{"compound": "TiMo3Se2Te6", "space_group": "#156", "system": "-0.5% biaxial strain in the (0001) plane", "method": "rev-vdW-DF2", "density of states within about 0.4 eV of the Fermi level [states/eV per atom]": 0.350, "energy relative to the unstrained cell [meV/atom]": 0.629, "mean in-plane stress, positive in tension [GPa]": -0.720}
{"compound": "Hf4Se5S3", "space_group": "Pm", "system": "Pm order with 46% unlike pairs", "method": "rVV10", "energy relative to the Pm order with 54% unlike pairs [meV/atom]": -0.762}
{"compound": "CrAu2", "space_group": "#139", "system": "-1.2% uniaxial strain along [001]", "method": "PBEsol", "density of states within about 0.4 eV of the Fermi level [states/eV per atom]": 0.689, "largest spin moment on one atom [μB]": 3.336, "magnetocrystalline anisotropy (positive for an easy axis) [meV/atom]": 0.092, "magnetocrystalline anisotropy per volume (positive for an easy axis) [MJ/m³]": 0.912, "orbital moment of the most magnetic element [μB]": -0.043, "energy relative to the unstrained cell [meV/atom]": 1.265}
{"compound": "Ta4Hf5", "space_group": "#164", "method": "PBEsol", "elastic constant C33 [GPa]": 223.2, "elastic constant C44 [GPa]": 40.95, "Poisson's ratio (Hill average)": 0.361, "longitudinal speed of sound in a polycrystal [km/s]": 3.565, "transverse speed of sound in a polycrystal [km/s]": 1.663, "elastic Debye temperature [K]": 206.5}
{"compound": "LaPt4AuGa2", "space_group": "#166", "method": "PET-OMat-S (machine-learned potential)", "elastic constant C44 [GPa]": 31.90, "Poisson's ratio (Hill average)": 0.387, "longitudinal speed of sound in a polycrystal [km/s]": 3.393, "transverse speed of sound in a polycrystal [km/s]": 1.457, "elastic Debye temperature [K]": 183.9}
{"compound": "hexagonal diamond Si", "system": "+0.75% shear strain between [11-20] and [0001]", "method": "vdW-DF3-opt1", "hole mass (harmonic mean over directions) [m_e]": 0.263, "energy relative to the unstrained cell [meV/atom]": 0.169, "shear stress [GPa]": 0.357, "expt.": "unstrained Si (phase not stated): hole mass = 0.16 m_e (lowest hole mass)"}
{"compound": "CuIF6", "space_group": "#156", "method": "r2SCAN", "energy of formation [eV per atom]": -1.48}
{"compound": "Sr5LaN4", "space_group": "C2/m", "method": "r2SCAN", "calculated band gap [eV]": 0.00}
{"compound": "KVSe2", "space_group": "#194", "method": "MACE-MPA-0 (machine-learned potential)", "remark": "without LO-TO splitting", "top optical phonon [cm⁻¹]": 258}
{"compound": "AgCu2PTe4", "space_group": "#121", "method": "WC", "volume [Å³ per atom]": 27.1}
{"compound": "PbRhF6", "space_group": "#148", "system": "on the lattice of SnRhF6", "method": "PBEsol", "density of states within about 0.2 eV of the Fermi level [states/eV per atom]": 0.811, "spin polarisation near the Fermi level [%]": -76.23, "largest spin moment on one atom [μB]": 0.606}
{"compound": "LuAl2GaN4", "space_group": "#65", "method": "SevenNet-l3i5 (machine-learned potential)", "remark": "without LO-TO splitting", "top optical phonon [cm⁻¹]": 764}
{"compound": "FrAg2CuS2", "space_group": "#12", "method": "GAM", "volume [Å³ per atom]": 34.1}
{"compound": "Rb3NbSeTe3", "space_group": "#160", "method": "TASK", "calculated smallest direct gap [eV]": 1.976}
{"compound": "BaZnMnO4", "space_group": "#42", "method": "PBEsol", "remark": "doubtful: it relaxed to a cell whose proportions differ from the given one's by over 8%", "energy of formation [eV per atom]": -1.77}
{"compound": "Ir3Pt2Ag", "space_group": "Cm", "method": "LDA", "remark": "doubtful: it includes the strain energy of another functional's geometry", "energy of formation [eV per atom]": 0.16}
{"compound": "Ti5Au", "space_group": "C2/m", "method": "r2SCAN", "mean distance from the Ti site to its 14 nearest neighbours [Å]": 2.993}
{"compound": "Sr2LuRuO6", "space_group": "#123", "method": "optB86b-vdW+SOC", "remark": "not the ground state", "density of states within about 0.2 eV of the Fermi level [states/eV per atom]": 0.403, "largest spin moment on one atom [μB]": 1.606, "largest orbital moment on one atom, in size [μB]": 0.050, "expt.": "Sr2LuRuO6 (P21/c): ordered moment = 2.1 μB (for Ru, by neutron diffraction)"}
{"compound": "LaTaP2", "space_group": "#166", "method": "PBEsol", "lowest optical phonon at the zone centre (negative if imaginary) [cm⁻¹]": 101.8}
{"compound": "Cd2Hg3S2Te3", "space_group": "#44", "method": "LDA", "density of states within about 0.2 eV of the Fermi level [states/eV per atom]": 0.390}
{"compound": "K2CaSnSe4", "space_group": "#10", "method": "WC", "calculated band gap [eV]": 0.00}
{"compound": "BaC2", "space_group": "#12", "method": "PBEsol", "density [g/cm³]": 3.938, "mean distance to the nearest neighbour [Å]": 1.820, "lattice constant a [Å]": 6.691, "lattice constant b [Å]": 6.006, "lattice constant c [Å]": 4.352, "β of the conventional cell [°]": 128.9, "expt.": "BaC2 (tetragonal, I4/mmm): density = 3.895 g/cm³ (X-ray)"}
{"compound": "ordered Sn0.25Ge0.75Te", "space_group": "#47", "system": "at 0.5 GPa", "method": "LDA", "volume [Å³ per atom]": 26.7}
{"compound": "TiNb4Mo5", "space_group": "#123", "method": "HSE06", "calculated band gap [eV]": 0.00}